Simulation summary

We ran r2SCAN+SOC on the (010) surface of CaRh2B2 [Fddd] (4.6 Å film) and found that its DOS within ~0.2 eV of EF is 0.412 states/eV per atom. We ran TPSS on a (100) slab of Pb2SnS3 [Immm] (8.3 Å thick) (remark: doubtful: it includes the strain energy of another functional's geometry) and found that its surface energy per unit area is 0.2 J/m2. When ZnAl2Se2S2 [P-42m] is calculated with GGA-PBEsol, the ρ_calc is 3.731 g/cm³, the lattice constant a is 5.285 angstrom, the c-axis lattice parameter is 10.88 angstrom and the mean interatomic distance between aluminum and its 4 nearest neighbouring atoms is 2.343 angstrom. When a bismuth-for-tungsten substitution (Bi_W) (next to 6 Se) in TaWSSe3 [P3m1] (1 of 6 replaced) is calculated with optB88-vdW (remark: doubtful: it includes the strain energy of another functional's geometry), the substitution energy E_sub is 4.0 eV. When a (010) slab of MgY3Pd2CuAl2 [Amm2] (12.3 Å thick) is calculated with GGA-PBEsol, the DOS within ~0.2 eV of EF is 0.680 states/eV per atom. As measured, V5S8 (C2/m) has an ordered moment of 1.5 μB (for V, neutron diffraction). We ran GGA-PBEsol on pentavanadium octasulfide [C2/m] and found that its DOS within ~0.4 eV of EF is 0.662 states/eV per atom, its near-EF spin polarization is 18.52 % and its largest single-site spin moment (m_max) is 1.364 μ_B. We ran r2SCAN+rVV10 on the (110) surface of RbCl2F [P4/mmm] (11.2 Å film) and found that its calculated band gap is 2.7 eV. When a (110) slab of MgZrRhZn [F-43m] (9.1 Å thick) is calculated with GGA-PBEsol, the DOS within ~0.2 eV of EF is 0.775 states/eV per atom.